First-principles data

According to PBE, Pb2Zn3S4Se (space group R3m) has a computed minimum direct band gap of 1.292 eV.
According to PBEsol, CuFeV2O7 (space group C2) has a volume of 11.7 Å^3/atom.
At the LDA level, WMo2ReS8 (space group P3m1) (remark: doubtful: it includes the strain energy of another functional's geometry) shows an enthalpy of formation of -1.00 eV/atom.
According to PET-OMat-S (machine-learned potential), NiPd3 (space group Pm-3m) has a bulk modulus B of 158 GPa.
At the optB88-vdW level, PbSi4C5 (space group R3m) (remark: doubtful: it includes the strain energy of another functional's geometry) shows an enthalpy of formation of 0.24 eV/atom.
At the PBE level, InGaSbAs (space group P3m1) shows a N(E) within ~0.2 eV of EF of 0.107 states/eV per atom.
According to PBEsol, RuCoSi4 (space group P4/mmm) (at 4 GPa) has a volume of 13.3 Å^3/atom.
At the HSE06 level, Sr3Zr2SnO9 (space group P4/mmm) (using the Sr3Ti2SnO9 cell parameters) shows a computed minimum direct band gap of 5.500 eV.
When NiSi (Pnma) is measured, the highest zone-centre phonon is 398 cm⁻¹ (film, Raman scattering at room temperature). At the r2SCAN level, NiSi (nickel monosilicide) (space group Pmmn) ([001] axis strained uniaxially by -3%) (remark: without LO-TO splitting) shows a highest optical phonon frequency at Γ of 474 cm⁻¹.
At the PBEsol level, B1 lanthanum monotelluride ((110) biaxial strain, ε∥ = +1.5%, ε⊥ = 0) shows a N(E) within ~0.2 eV of EF of 0.706 states/eV per atom, a mean magnitude of the group velocity on the Fermi surface of 6.313 10⁵ m/s, an E_strained − E_unstrained of 6.026 meV per atom and a direction-averaged in-plane stress σip (positive for tension) of 1.934 GPa.
According to PBE, HfTaSi8C10 (space group Cm) has an average distance from the Ta site to its 4 nearest neighbors of 2.087 angstrom.
When In2S3 (R-3c) is measured, the volume is 21.83 Å³/atom (diffraction). At the PET-OMAD-S+D3(BJ) (machine-learned potential) level, In2S3 (diindium trisulfide) (space group Cc) shows a volume of 23.4 Å^3/atom.